Computed values

formula, space group, system, functional, remark, result, experiment
SrCa3N2Br2, Pm, -, DFT-r2SCAN, -, energy of formation -1.60 eV per atom, -
Li2Hg3PbBi4, P4mm, -, r2SCAN+rVV10, -, energy of formation -0.12 eV per atom, -
spinel CdIn2Se4, "Fd-3m, #227", -, DFT-HSE06, -, calculated band gap 1.09 eV, "CdIn2Se4 (α, P-42m): band gap = 1.55 eV (indirect, photoconductivity)"
PdZrSe2S2, R-3m, no spin, r2SCAN+rVV10, -, shear modulus 21.6 GPa; Young's modulus 54.4 GPa, -
TiGeO4, "P21212, #18", -, DFT-PBEsol, without LO-TO splitting, top optical phonon 775 cm⁻¹, -
Na2Sr2N, P-3m1, "wavelength: 633, thickness: 10", "r2SCAN+rVV10, for the best-conducting or the mean polarisation", -, energy of the lowest plasmon for the best-conducting or the mean polarisation 2.48 eV; photon energy at which transitions between bands give an ε2 of 1 for the best-conducting or the mean polarisation 1.46 eV, -
WPO4N, "Pmc21, #26", -, "at 0 K, r2SCAN", -, largest clamped Pockels coefficient r 19.03 pm/V; clamped n³r in the best direction 172.6 pm/V; largest clamped n³r over the permittivity along the field 15.23 pm/V, -
Rb2MgCdSb2, P-6m2, -, DFT-HSE06, -, calculated least direct gap 0.90 eV, -
Ra2SrI6, "I4/mmm, #139", -, r2SCAN+rVV10, -, volume 47.2 Å³ per atom, -
K2AgSbS3, "P213, #198", -, DFT-r2SCAN, -, net moment 0.00 μB per atom, -
Yb2InPb2, "Cmmm, #65", -, "PBEsol, Reuss's bound at 300 K", -, Reuss bulk modulus at 300 K by PBEsol 42.2 GPa, -
ordered Na0.5Li0.5GaS2, "I-4, #82", -, DFT-r2SCAN, -, density 2.86 g/cm³; energy above competing phases 20 meV/atom; cohesive energy 3.66 eV/atom, -
Rb2(NO2)Br, "Amm2, #38", -, DD-r2SCANH with spin-orbit coupling, -, calculated band gap 7.12 eV, -
CuAuH2S2, Cmme, -, r2SCAN+D4, -, volume 16.5 Å³ per atom, -
Ca3WO6, "R3, #146", -, G0W0@r2SCAN (with r2SCAN's spin-orbit coupling added), -, calculated least direct gap by G0W0 with spin-orbit coupling 5.64 eV; calculated excess of the least direct gap over the band gap by G0W0 with spin-orbit coupling 0.07 eV, -
CaLu2H4O2, "Imm2, #44", -, DFT-r2SCAN, -, mean electron mass 1.48 electron masses, -
Y2SnSe, "R-3m, #166", -, DFT-r2SCAN, -, mean absorption of a small sphere in water from 700 to 1350 nm 7.7 μm² per μm³; mean absorption of a small sphere in water from 400 to 700 nm 16.7 μm² per μm³, -
YGeH, "Cmcm, #63", -, DFT-r2SCAN, -, phonon-limited resistivity at 300 K along the best direction in r2SCAN 18.91 μΩ cm, -
KAu2As, "P4/nmm, #129", -, HSE06 with spin-orbit coupling, -, calculated band gap 0.67 eV, -
xenotime-type LuPO4, -, -, DFT-r2SCAN, -, density 6.52 g/cm³; energy above competing phases -177 meV/atom; cohesive energy 6.44 eV/atom, "density = 6.5 g/cm³ (single crystal, Ce-activated)"
Li2CuSi2, "I41/amd, #141", -, DFT-PBEsol, -, net moment 0.00 μB per atom, -
Ti2N, "P-3m1, #164", -, DFT-r2SCAN, -, energy of formation -1.43 eV per atom, Ti2N (P42/mnm): formation enthalpy = -397.4 kJ/mol (handbook value quoted as experimental)
GdF3, "P63/mmc, #194", -, DFT-r2SCAN, the magnetic order is undecided, net moment 1.75 μB per atom, "GdF3 (Pnma): saturation moment per atom = 1.75 μB (powder, 2 K, VSM magnetometry)"
beta-tin-type InSb, "I-4m2, #119", -, "r2SCAN+rVV10, from the optical spectrum", -, plasma energy of the free electrons 8.12 eV, -